{"compound": "Rh4Eu2AsP3", "space_group": "Amm2", "method": "HSEsol", "theoretical band gap [eV]": 0.00}
{"compound": "ScInO3", "space_group": "R3c", "method": "GGA-PBEsol", "electron band mass [m_0]": 0.39}
{"compound": "KSbO2", "space_group": "C2/c", "method": "GGA-PBEsol", "mean atomic volume [Å³ per atom]": 18.6}
{"compound": "AlLiS2", "space_group": "P-3m1", "method": "GGA-PBEsol", "formation enthalpy [eV/atom]": -1.29}
{"compound": "Au5Y", "space_group": "P-62m", "method": "GGA-PBEsol", "bulk resistivity × MFP, c direction [10⁻¹⁶ Ω m²]": 10.01, "polycrystalline Poisson's ratio ν (Hill average)": 0.411, "polycrystalline longitudinal sound velocity [km s⁻¹]": 3.265, "isotropic aggregate V_S [km s⁻¹]": 1.270, "θ_D^el [K]": 162.3}
{"compound": "BiAlO3", "space_group": "C2/m", "system": "+2% biaxial strain in the (001) plane", "method": "GW (G₀W₀@r2SCAN)", "theoretical direct gap E_g,dir [eV]": 4.778}
{"compound": "Co2Si", "space_group": "Fm-3m", "system": "-1% biaxial strain in the (001) plane", "method": "PBEsol+DMFT", "theoretical band gap [eV]": 0.00, "expt.": "unstrained Co2Si (Pnma): band gap = 0 eV (metallic, no gap)"}
{"compound": "RuCo2Si2", "space_group": "I4/mmm", "system": "+1% biaxial strain in the (001) plane", "method": "HSE06", "remark": "without LO-TO splitting", "ω_max(Γ) [cm⁻¹]": 556}
{"compound": "IrAlO4", "space_group": "I41md", "method": "r²SCAN", "remark": "doubtful", "ρ(300 K) [μΩ·cm]": 32.9}
{"compound": "HfCdN2", "space_group": "R-3m", "system": "+0.8% biaxial strain in the (0001) plane", "method": "SCAN+rVV10", "mean atomic volume [Å³ per atom]": 12.6}
{"compound": "HgAs2", "space_group": "Fmmm", "method": "LAK", "formation enthalpy [eV/atom]": 0.36}
{"compound": "Ta2ZrN3", "space_group": "P63/mmc", "method": "GGA-PBEsol", "bulk elastic modulus [GPa]": 310}
{"compound": "HfSe3", "space_group": "P2_1/m", "system": "-1% biaxial strain in the (001) plane", "method": "r2SCAN+D3(BJ)", "cell length a [Å]": 5.344, "unit-cell parameter b [Å]": 3.687, "cell length c [Å]": 9.502, "volumetric mass density [g/cc]": 7.431, "avg. NN distance r_NN [Å]": 2.529, "shortest Hf nearest-neighbour distance [Å]": 2.703, "expt.": "HfSe3 (P21/m): a = 5.379 Å (295 K, powder X-ray diffraction, on the paper's own axes)"}
{"compound": "LiLa2AuO2Te2", "space_group": "P-4m2", "system": "on the lattice of LiLa2AuO2Se2", "method": "GGA-PBEsol", "remark": "doubtful", "ε(0)": 17.5}
{"compound": "Li3NaCl4", "space_group": "Imm2", "method": "r²SCAN", "remark": "doubtful: the cell and its end members may not have kept one structure", "enthalpy of mixing ΔH_mix from the P63/mmc end members LiCl and NaCl [meV atom⁻¹]": 19.87}
{"compound": "Al4GaN5", "space_group": "Immm", "method": "GGA-PBEsol", "formation enthalpy [eV/atom]": -1.15}